DFT results

At the PBE level, orthorhombic dicobalt germanide [Pnma] (remark: doubtful: it includes the strain energy of another functional's geometry) shows an enthalpy of formation of -0.11 eV/atom.
At the r2SCAN level, monoclinic cesium tetrabromomercurate [P2_1] (remark: doubtful: it includes the strain energy of another functional's geometry) shows an enthalpy of formation of -1.57 eV/atom.
At the r²SCAN+D3(BJ) level, orthorhombic ZnSnCSe [I2_12_12_1] (remark: doubtful: it includes the strain energy of another functional's geometry) shows an enthalpy of formation of 0.19 eV/atom.
At the MACE-MPA-0 (machine-learned potential) level, monoclinic La2BiAlO6 [C2/m] shows an enthalpy of formation of -2.83 eV/atom.
According to PET-OMAD-S (machine-learned potential), Ca2Mg4PBi3 [P3m1] has an enthalpy of formation of -0.63 eV/atom.
According to RPBE, orthorhombic WRuN2 [Pmm2] has an enthalpy of formation of 0.23 eV/atom.
At the PBE level, orthorhombic ordered Sn0.25Ge0.75S0.25Se0.75 [Pmm2] (remark: doubtful: it includes the strain energy of another functional's geometry) shows an enthalpy of formation of -0.25 eV/atom.
At the PET-OMat-S (machine-learned potential) level, orthorhombic Fe2RuNiB2 [Fmm2] shows an enthalpy of formation of -0.16 eV/atom.
According to PBEsol, rhombohedral PbZnS2 [R3m] has an enthalpy of formation of -0.50 eV/atom.
At the PBEsol level, tetragonal Ba2Zr2Ni3O8 [I4/mmm] shows an enthalpy of formation of -1.92 eV/atom.
At the rSCAN level, HfWO5 [Pm] (remark: doubtful: it includes the strain energy of another functional's geometry) shows an enthalpy of formation of -2.83 eV/atom.
At the vdW-DF-C09 level, tetragonal GeBiSbSe4 [I-4m2] shows an enthalpy of formation of -0.22 eV/atom.
According to PBE, orthorhombic niobium pentoxide [Pbam] has an enthalpy of formation of -2.66 eV/atom. As measured, Nb2O5 (monoclinic) has a formation enthalpy of -1897 kJ/mol (298 K).
According to PBEsol, Ca2AlTaO6 [I4/m] has an enthalpy of formation of -3.17 eV/atom.
According to r2SCAN, HGaO2 [P213] has an enthalpy of formation of -1.63 eV/atom. Experiment gives HGaO2 (Pnma) a formation enthalpy of -705.1 kJ/mol (powder, from solubility measurements and heat-capacity entropy).
At the PET-OMAD-S (machine-learned potential) level, rhombohedral B5AlN6 [R3] shows an enthalpy of formation of -1.22 eV/atom.
According to MACE-MPA-0 (machine-learned potential), tetragonal gold(I) bromide [P4_2/ncm] (remark: doubtful: it includes the strain energy of another functional's geometry) has an enthalpy of formation of -0.23 eV/atom. Experimentally, it has a formation enthalpy of -14 kJ/mol (powder, 298.15 K, evaluated thermochemical table).
According to PBE, cubic Li2AgSn [Fm-3m] has an enthalpy of formation of -0.32 eV/atom.
According to vdW-DF, monoclinic ordered MoSSe0.5Te0.5 [Pm] (remark: doubtful: it includes the strain energy of another functional's geometry) has an enthalpy of formation of -0.66 eV/atom.
According to PBE, Mn4CAs2 [P-62m] has an enthalpy of formation of -0.10 eV/atom.
At the PET-MAD-S 1.6+D3(BJ) (machine-learned potential) level, cubic zirconium nitride fluoride [F-43m] shows an enthalpy of formation of -2.66 eV/atom.
According to rSCAN, InGaSe3 [R-3c] (remark: doubtful: it includes the strain energy of another functional's geometry) has an enthalpy of formation of -0.44 eV/atom.
At the PET-OMat-S (machine-learned potential) level, trigonal CuZn5Te6 [P3m1] shows an enthalpy of formation of -0.39 eV/atom.
According to SevenNet-l3i5 (machine-learned potential), tetragonal SmPtGa3 [I-4m2] (remark: not the ground state) has an enthalpy of formation of -0.72 eV/atom.
At the r2SCAN level, tetragonal barium iron niobate [P4/mmm] (remark: not the ground state) shows an enthalpy of formation of -2.82 eV/atom.
At the MACE-MPA-0 (machine-learned potential) level, Ti2NiZn [P4/mmm] shows an enthalpy of formation of -0.25 eV/atom.
According to PET-MAD-S 1.6+D3(BJ) (machine-learned potential), a sheet of Bi3SbTe6 has an enthalpy of formation of -0.19 eV/atom.
According to PBEsol, monoclinic CsAuBr2Cl [Cm] has an enthalpy of formation of -1.05 eV/atom.
According to r2SCAN, tetragonal ordered HfSi0.5Ge0.5O4 [I-4] (remark: doubtful: it includes the strain energy of another functional's geometry) has an enthalpy of formation of -3.17 eV/atom.
At the PET-OMat-S (machine-learned potential) level, Mn2STe [P3m1] (remark: not the ground state) shows an enthalpy of formation of -0.26 eV/atom.
According to PBE+SOC, monoclinic HfPtSe2Te2 [P2/m] (remark: doubtful: it includes the strain energy of another functional's geometry) has an enthalpy of formation of -0.58 eV/atom.
According to PBE, cubic FeSiAs [F-43m] has an enthalpy of formation of 0.02 eV/atom.